Calculated properties

At the PET-OMat-S (machine-learned potential) level, ordered Sn$_{0.5}$Ge$_{0.5}$Se$_2$ (I$\bar{4}$) shows an average lattice thermal conductivity at 300 K of 1.333 W/m·K, a κ$_{lat}$ ⊥ c at 300 K of 1.288 W/m·K, a lattice thermal conductivity κ$_L$ along c at 300 K of 1.424 W/m·K and a κ$_l$,avg (300 K, no isotope scattering) of 1.350 W/m·K.

At the PET-OMat-S (machine-learned potential) level, calcium peroxide (CaO$_2$) (C2/c) ((001) plane strained biaxially by -4.5%) shows an average lattice thermal conductivity at 300 K of 11.91 W/m·K and a κ$_l$,avg (300 K, no isotope scattering) of 12.05 W/m·K.

At the PET-MAD-S 1.6 (machine-learned potential) level, zinc blende cadmium selenide (F$\bar{4}$3m) shows an average lattice thermal conductivity at 300 K of 9.302 W/m·K and a κ$_l$,avg (300 K, no isotope scattering) of 9.616 W/m·K. In the lab, CdSe (P63mc) shows a thermal conductivity of 9 W/(m K) (295 K).

At the DFT-PBEsol level, wurtzite magnesium selenide (P6$_3$mc) shows an average lattice thermal conductivity at 300 K of 15.65 W/m·K, a κ$_{lat}$ ⊥ c at 300 K of 14.71 W/m·K, a lattice thermal conductivity κ$_L$ along c at 300 K of 17.55 W/m·K and a κ$_l$,avg (300 K, no isotope scattering) of 16.67 W/m·K.

According to DFT (r2SCAN), Mg4TeSe3 (P63mc) has an average lattice thermal conductivity at 300 K of 10.86 W/m·K, a κ$_{lat}$ ⊥ c at 300 K of 10.13 W/m·K, a lattice thermal conductivity κ$_L$ along c at 300 K of 12.30 W/m·K and a κ$_l$,avg (300 K, no isotope scattering) of 11.52 W/m·K.

At the rev-vdW-DF2 level, r-boron nitride (R3m) (remark: doubtful: two programs disagree under rev-vdW-DF2) shows an average lattice thermal conductivity at 300 K of 246.4 W/m·K, a κ$_{lat}$ ⊥ c at 300 K of 365.4 W/m·K and a lattice thermal conductivity κ$_L$ along c at 300 K of 8.390 W/m·K. Measurements on BN (P63/mmc) find a thermal conductivity of 390 W/(m K) (polycrystal, in the basal plane, 295 K, steady state). Measurements on BN (cubic, F-43m) find a thermal conductivity of 740 W/(m K) (296 K). Measurements on BN (hexagonal, P63/mmc) find a thermal conductivity of 3 W/(m K) (along c, approximate value).

At the rVV10 level, ordered Mo$_{0.5}$W$_{0.5}$Te$_2$ (P$\bar{6}$m2) ((1+1) SL) shows an average lattice thermal conductivity at 300 K of 13.68 W/m·K, a κ$_{lat}$ ⊥ c at 300 K of 19.70 W/m·K and a κ$_l$,avg (300 K, no isotope scattering) of 14.28 W/m·K.

At the DFT-PBEsol level, hawleyite (cadmium sulfide) shows an average lattice thermal conductivity at 300 K of 15.94 W/m·K and a κ$_l$,avg (300 K, no isotope scattering) of 16.84 W/m·K. In the lab, CdS (P63mc) shows a thermal conductivity of 16 W/(m K) (283 K).

At the PET-MAD-S 1.6 (machine-learned potential) level, cubic antiperovskite Mg$_3$NSb shows an average lattice thermal conductivity at 300 K of 7.958 W/m·K and a κ$_l$,avg (300 K, no isotope scattering) of 8.149 W/m·K.

At the PET-OMat-S (machine-learned potential) level, In$_2$Ga$_2$AsP$_3$ (Pmm2) shows an average lattice thermal conductivity at 300 K of 23.04 W/m·K and a κ$_l$,avg (300 K, no isotope scattering) of 23.34 W/m·K.

At the PET-OMat-S (machine-learned potential) level, zinc blende indium antimonide ((111) plane strained biaxially by +4.5%) shows an average lattice thermal conductivity at 300 K of 7.635 W/m·K, a κ$_{lat}$ ⊥ c at 300 K of 7.835 W/m·K, a lattice thermal conductivity κ$_L$ along c at 300 K of 7.235 W/m·K and a κ$_l$,avg (300 K, no isotope scattering) of 7.662 W/m·K. In the lab, InSb (F-43m) shows a thermal conductivity of 18 W/(m K) (1e+17 carriers per cm³, 273 K, n-type). In the lab, unstrained InSb (F-43m) shows a thermal conductivity of 0.17 W/(cm K) (273 K) and a thermal conductivity of 0.165 W/(cm K) (298 K).

At the PET-MAD-S 1.6+D3(BJ) (machine-learned potential) level, MgInAlO$_4$ (R3m) (uniaxial [0001] strain of +1%) shows an average lattice thermal conductivity at 300 K of 24.62 W/m·K, a κ$_{lat}$ ⊥ c at 300 K of 30.45 W/m·K, a lattice thermal conductivity κ$_L$ along c at 300 K of 12.96 W/m·K and a κ$_l$,avg (300 K, no isotope scattering) of 24.82 W/m·K.

At the PET-MAD-S 1.6 (machine-learned potential) level, ZrRu$_2$Si (Fm$\bar{3}$m) (at 6 gigapascals) shows an average lattice thermal conductivity at 300 K of 24.83 W/m·K and a κ$_l$,avg (300 K, no isotope scattering) of 28.42 W/m·K.

At the PET-OMat-S+D3(BJ) (machine-learned potential) level, B1 zinc oxide (uniaxial [001] strain of +0.75%) shows an average lattice thermal conductivity at 300 K of 7.709 W/m·K, a κ$_{lat}$ ⊥ c at 300 K of 8.044 W/m·K, a lattice thermal conductivity κ$_L$ along c at 300 K of 7.040 W/m·K and a κ$_l$,avg (300 K, no isotope scattering) of 7.792 W/m·K. In experiments on unstrained ZnO (P63mc), the thermal conductivity is 42 W/(m K) (in the basal plane, 295 K, time-domain thermoreflectance) and the thermal conductivity is 54 W/(m K) (single crystal, along c, 300 K). In experiments on unstrained ZnO (hexagonal, P63mc), the thermal conductivity is 54 W/(m K) (300 K, mean over crystal axes).

At the PET-OMat-S (machine-learned potential) level, MgMoN$_2$ (P6$_3$/mmc) (uniaxial [0001] strain of -1%) shows an average lattice thermal conductivity at 300 K of 54.15 W/m·K, a κ$_{lat}$ ⊥ c at 300 K of 66.92 W/m·K, a lattice thermal conductivity κ$_L$ along c at 300 K of 28.61 W/m·K and a κ$_l$,avg (300 K, no isotope scattering) of 65.80 W/m·K.

According to DFT-PBEsol, ScAuO$_2$ (P6$_3$/mmc) (remark: doubtful) has an average lattice thermal conductivity at 300 K of 12.08 W/m·K, a κ$_{lat}$ ⊥ c at 300 K of 10.44 W/m·K, a lattice thermal conductivity κ$_L$ along c at 300 K of 15.34 W/m·K and a κ$_l$,avg (300 K, no isotope scattering) of 12.08 W/m·K.